Q: What does r2SCAN meta-GGA give for monoclinic ZnCd3Hg2Se4Te2 [Cm, monoclinic]?
A: The density is 6.353 g/cm³, the mean distance to the nearest neighbour is 2.643 Å, the lattice constant a is 22.84 Å, the lattice constant b is 4.383 Å, the lattice constant c is 7.612 Å and the β of the conventional cell is 109.4 °.

Q: What does r2SCAN meta-GGA give for monoclinic AgAuSe2 [C2/m, monoclinic]?
A: The density is 8.276 g/cm³, the mean distance to the nearest neighbour is 2.519 Å, the lattice constant a is 8.014 Å, the lattice constant b is 3.720 Å, the lattice constant c is 6.771 Å and the β of the conventional cell is 113.1 °.

Task: estimate the r2SCAN meta-GGA result for orthorhombic ordered Ga2S2Te0.5Se0.5 [Imm2, orthorhombic].
Answer: density 3.992 g/cm³, mean distance to the nearest neighbour 2.326 Å, lattice constant a 6.927 Å, lattice constant b 7.121 Å, lattice constant c 10.35 Å and mean distance from the Ga site to its 4 nearest neighbours 2.360 Å

Q: What does DFT (PBEsol) give for rhombohedral CaGeF6 [R-3, rhombohedral]?
A: The density is 3.095 g/cm³, the mean distance to the nearest neighbour is 1.865 Å, the lattice constant a is 5.477 Å, the lattice constant c is 14.04 Å and the mean distance from the Ca site to its 6 nearest neighbours is 2.247 Å.
Measurements on CaGeF6 (R-3) find a = 5.41, c = 13.983 Å (powder X-ray diffraction).

Task: estimate the r2SCAN meta-GGA result for cubic Nb3CrC4 [Pm-3m, cubic] (+2% biaxial strain in the (001) plane).
Answer: density 7.001 g/cm³, mean distance to the nearest neighbour 2.200 Å, shortest distance from Nb to its first shell of neighbours 2.200 Å, longest distance from Nb to its first shell of neighbours 2.259 Å and strain normal to the (001) plane -0.655 %

Q: What does r2SCAN meta-GGA give for orthorhombic Ga2BiAsO8 [Cmmm, orthorhombic]?
A: The density is 7.217 g/cm³, the mean distance to the nearest neighbour is 1.905 Å, the lattice constant a is 6.341 Å, the lattice constant b is 6.546 Å, the lattice constant c is 6.112 Å and the mean distance from the As site to its 6 nearest neighbours is 1.853 Å.

Task: estimate the r2SCAN meta-GGA result for triclinic CaBr2Cl2 [P-1, triclinic].
Answer: density 3.025 g/cm³, mean distance to the nearest neighbour 2.573 Å, lattice constant a 5.636 Å, lattice constant b 7.625 Å, lattice constant c 8.120 Å and mean distance from Cl to its nearest neighbour 2.435 Å

Q: What does r2SCAN meta-GGA give for hexagonal Ta2Zr2MoP5 [P-6m2, hexagonal]?
A: The density is 7.927 g/cm³, the mean distance to the nearest neighbour is 2.543 Å, the lattice constant a is 3.392 Å, the lattice constant c is 16.71 Å and the mean distance from the Zr site to its 6 nearest neighbours is 2.656 Å.

Q: What does r2SCAN meta-GGA give for cubic lead metasilicate [Pm-3m, cubic] (-3% biaxial strain in the (001) plane)?
A: The density is 9.411 g/cm³, the mean distance to the nearest neighbour is 1.975 Å, the shortest distance from Si to its first shell of neighbours is 1.799 Å, the longest distance from Si to its first shell of neighbours is 1.930 Å and the strain normal to the (001) plane is 4.013 %.
Measurements on unstrained PbSiO3 (phase not stated) find a density of 6.49 g/cm³ (given as specific gravity).

Task: estimate the HSE06 hybrid DFT result for monoclinic Li2AlIrO4 [P2/m, monoclinic].
Answer: density 6.948 g/cm³, mean distance to the nearest neighbour 1.986 Å, lattice constant a 5.020 Å, lattice constant b 2.929 Å, lattice constant c 5.134 Å and β of the conventional cell 109.8 °

Q: What does HSE06 hybrid DFT give for hexagonal LiSrBi [P63/mmc, hexagonal]?
A: The density is 5.701 g/cm³, the mean distance to the nearest neighbour is 3.058 Å, the lattice constant a is 4.879 Å, the lattice constant c is 8.576 Å and the mean distance from the Bi site to its 3 nearest neighbours is 2.817 Å.

Q: What does r²SCAN+D3(BJ) give for monoclinic ordered NbS1.25Se0.75 [Cm, monoclinic]?
A: The density is 5.147 g/cm³, the mean distance to the nearest neighbour is 2.496 Å, the lattice constant a is 25.60 Å, the lattice constant b is 3.381 Å, the lattice constant c is 5.854 Å and the β of the conventional cell is 101.8 °.

Q: What does r2SCAN meta-GGA give for tetragonal LiLaCoAl2 [P4/mmm, tetragonal]?
A: The density is 4.460 g/cm³, the mean distance to the nearest neighbour is 2.467 Å, the lattice constant a is 4.520 Å, the lattice constant c is 4.715 Å and the mean distance from the Li site to its 2 nearest neighbours is 2.358 Å.

Q: What does r2SCAN meta-GGA give for monoclinic zirconium(IV) nitride [C2/m, monoclinic]?
A: The density is 5.748 g/cm³, the lattice constant b is 3.244 Å and the β of the conventional cell is 105.9 °.
When Zr3N4 (cubic (c-Zr3N4), I-43d) is measured, the density is 7.15 g/cm³.

Q: What does r2SCAN meta-GGA give for orthorhombic ordered Cs0.25Rb0.25Li0.5I [Imm2, orthorhombic]?
A: The density is 3.686 g/cm³, the mean distance to the nearest neighbour is 3.019 Å, the lattice constant a is 4.713 Å, the lattice constant b is 8.282 Å, the lattice constant c is 17.08 Å and the mean distance from Cs to its 16 nearest neighbours is 4.339 Å.

Q: What does r2SCAN meta-GGA give for tetragonal VRuSi [I4mm, tetragonal]?
A: The density is 7.871 g/cm³, the mean distance to the nearest neighbour is 2.503 Å, the lattice constant a is 2.876 Å, the lattice constant c is 9.184 Å and the mean distance from the V site to its 14 nearest neighbours is 2.727 Å.